DFT results

Within HSE12, a neutral S vacancy defect (VS) (site 5 of 5) in trigonal Hf2Zr2TaS10 (P-3m1) (calculated in a cell of 45 atoms) is found to have a mean density of states in a window of roughly ±0.4 eV centred on EF of 0.289 states/eV per atom.

Zr at the Ti position (ZrTi) in tetragonal TiMo2 (I4/mmm) (1 of 9 replaced) was studied in PBEsol, where its mean density of states in a window of roughly ±0.4 eV centred on EF equals 0.850 states/eV per atom.

Within PBEsol, NiAg3In6 (P3m1) is found to have a mean density of states in a window of roughly ±0.4 eV centred on EF of 0.357 states/eV per atom.

Within HSE06, a neutral Au vacancy defect (VAu) (site 1 of 4) in trigonal Au4Ga3Sn3 (P3m1) (calculated in a cell of 40 atoms) is found to have a mean density of states in a window of roughly ±0.4 eV centred on EF of 0.312 states/eV per atom.

Within r2SCAN+rVV10, cubic NbO (Pm-3m) is found to have a mean density of states in a window of roughly ±0.4 eV centred on EF of 0.368 states/eV per atom.

LiCu2GaS4 (Fmm2) was studied in optPBE-vdW, where its mean density of states in a window of roughly ±0.4 eV centred on EF equals 0.678 states/eV per atom.

orthorhombic YAuSi (Pnma) was studied in HSE12s, where its mean density of states in a window of roughly ±0.4 eV centred on EF equals 0.268 states/eV per atom.

D03 Fe3Ge was studied in LDA, where its mean density of states in a window of roughly ±0.4 eV centred on EF equals 0.885 states/eV per atom, its electron spin polarization in an energy window around EF equals -32.71 % and its maximum atom-resolved spin moment equals 2.625 μB. As measured, Fe3Ge (Pm-3m) has an ordered moment of 2.2 μB (for Fe, by magnetisation measurements).

TiPdGe (P-62m) was studied in r2SCAN, where its mean density of states in a window of roughly ±0.4 eV centred on EF equals 0.578 states/eV per atom.

Ti substituting for Nb (site 1 of 5) in Nb14VPt (P4/mmm) (1 in 28) was studied in HSE12s, where its mean density of states in a window of roughly ±0.4 eV centred on EF equals 0.941 states/eV per atom.

O at the N position (ON) in cubic Ni3ZnN (Pm-3m) (1 of 8 replaced) was studied in revTPSS, where its mean density of states in a window of roughly ±0.4 eV centred on EF equals 0.696 states/eV per atom.

Within r2SCAN+rVV10, Zn at the Pt position (ZnPt) in rhombohedral Sr2PtPd3 (R-3m) (1 of 4 replaced) is found to have a mean density of states in a window of roughly ±0.4 eV centred on EF of 0.414 states/eV per atom.